Computed values

Crystal	Symmetry	System	Theory	Remark	Result	measured
tetragonal ordered MnRu2Al1.5In1.5	I4/mmm	in the Mn2Fe4Al3In3 lattice	r2SCAN meta-GGA	doubtful: two programs disagree under PBEsol	net moment 0.7 μB/atom	-
MgYNi2P2	P-3m1	-	HSEsol	-	volume 15 Å³/atom	-
cubic AuCuY2	Fm-3m	-	DFT-LDA	-	density of states within about 0.2 eV of the Fermi level 0.557 states/eV per atom; mean Fermi velocity 4.321 10⁵ m/s	-
tetragonal MgO3Zn2	I-4m2	at 2 GPa	r2SCAN meta-GGA	-	change in volume -1.358 %	-
rhombohedral ordered Sc0.5Al0.5N	R-3m	strained +4.5% in shear between [1-100] and [11-20]	HSE06 hybrid DFT	-	calculated smallest direct gap 3.804 eV	-
BaMgZrSe4	P4/nbm	-	r2SCAN meta-GGA	-	static permittivity 8	-
trigonal Cd3Ga3I3SeTe2	P31m	-	HSE06+D3	-	lowest optical phonon at the zone centre (negative if imaginary) 36.41 cm⁻¹	-
monoclinic lead hafnium oxide	P21/m	-	HSE06 hybrid DFT	-	calculated band gap 3.3 eV	PbHfO3 (perovskite, Pbam): band gap 3.4 eV (optical measurement)